DFT results

Compound; Space group; Theory; Mean atomic volume [Å^3/atom]; expt.
Ti3Rh5; P4/mmm; BEEF-vdW; 15.1; Ti3Rh5 (Pbam): volume = 14.24 Å³/atom (diffraction)